DFT results

rVV10 gives 2H-WTe2 (P63/mmc) a calculated minimum direct energy gap of 1.005 eV. HSE06@PBE gives an isolated sheet of ordered SnS₁.₅Se₀.₅ (Pmn2₁) (1L) a calculated minimum direct energy gap of 1.855 eV. LDA predicts that O1-NiO₂ has a calculated minimum direct energy gap of 0.928 eV. HSE06@PBE predicts that the (101̄0) facet of PbZnSSe (P6₃mc) (film 3.4 angstroms in thickness) has a calculated minimum direct energy gap of 2.409 eV. LDA predicts that the (112̄0) facet of wurtzite ZnS (film 9.5 angstroms in thickness) has a calculated minimum direct energy gap of 2.496 eV. In experiments on bulk ZnS (2H, P63mc), the band gap is 3.91 eV (2 K, gap at Gamma). PBE+D3(BJ) gives WSSe (R3m) a calculated minimum direct energy gap of 1.797 eV. In experiments on WSSe (alloy, P63/mmc), the optical gap is 1.77 eV (1 layer, micro-photoluminescence peak). GGA-PBE predicts that GeSc2SeTe3 (Imm2) has a calculated minimum direct energy gap of 0.387 eV. HSE06@PBE predicts that the (001) facet of triclinic RuP₄ (film 18.8 angstroms in thickness) has a calculated minimum direct energy gap of 1.198 eV. When bulk RuP4 (h, triclinic, P-1) is measured, the band gap is 0.64 eV (powder, 400 to 550 K, thermal gap, twice the resistivity activation energy, resistivity vs temperature). PBE0@PBE predicts that the (100) facet of ordered GeS₀.₇₅Se₁.₂₅ (C2) (film 10.2 angstroms in thickness) has a calculated minimum direct energy gap of 2.856 eV. optB88-vdW gives half-Heusler TiPtGe (F4̄3m) a calculated minimum direct energy gap of 1.783 eV. GGA-PBE gives the (112̄0) facet of InBNAs (R3m) (film 3.5 angstroms in thickness) a calculated minimum direct energy gap of 1.783 eV. HSE06@PBE predicts that Janus SnSSe has a calculated minimum direct energy gap of 1.986 eV. HSE06@PBE predicts that the (010) facet of ordered Na₀.₅Li₀.₅SbSe₂ (Cm) (film 8.6 angstroms in thickness) has a calculated minimum direct energy gap of 0.750 eV. r²SCAN gives the (010) surface of Ba2BiTaO6 (C2/m) (6.1 Å film) a calculated minimum direct energy gap of 3.443 eV. Experiment gives Ba2BiTaO6 (R-3) a band gap of 3.2 eV (film, 40 nm, optical absorption). PBE0@PBE gives the (10-10) surface of α-NaS (P-62m) (4.4 Å film) a calculated minimum direct energy gap of 3.076 eV. HSE predicts that the (001) facet of SnS₂ (Fd3̄m) (film 10.3 angstroms in thickness) has a calculated minimum direct energy gap of 1.760 eV. As measured, bulk SnS2 (CdI2 type, P-3m1) has a smallest direct gap of 2.88 eV (single crystal, forbidden direct transitions, optical absorption). GGA-PBE gives the (100) facet of BiSi₂TaO₈ (I4̄m2) (film 6.9 angstroms in thickness) a calculated minimum direct energy gap of 2.763 eV. PBE+D3(BJ) predicts that an isolated sheet of ordered In₀.₅Ga₀.₅S (P6₃mc) (1L) has a calculated minimum direct energy gap of 2.106 eV. HSE03 predicts that the (100) facet of HfO₂ (Pca2₁) (film 7.9 angstroms in thickness) (remark: doubtful: the cells may differ in a second way, such as a distortion that only some of them made, so their differences needn't come from the stated change) has a calculated minimum direct energy gap of 5.288 eV. Measurements on bulk HfO2 (phase not stated) find a smallest direct gap of 5.9 eV. rev-vdW-DF2 gives ScGeSbTe₄ (R3m) a calculated minimum direct energy gap of 0.360 eV. HSE06+D3(BJ) gives Sn2GeSe6 (C2/m) (remark: doubtful: the step to a band edge, which was taken from another method's bands, may not hold here) a calculated minimum direct energy gap of 0.814 eV. LDA predicts that Be₃ZnSTeSe₂ (Cm) has a calculated minimum direct energy gap of 1.714 eV. HSE predicts that the (110) surface of AlN (F-43m) (12.4 Å film) has a calculated minimum direct energy gap of 4.289 eV. Experiment gives AlN (F-43m) a smallest direct gap of 5.93 eV (film, spectroscopic ellipsometry). r²SCAN predicts that the (112̄0) facet of InAlZnO₄ (R3m) (film 4.9 angstroms in thickness) has a calculated minimum direct energy gap of 1.794 eV.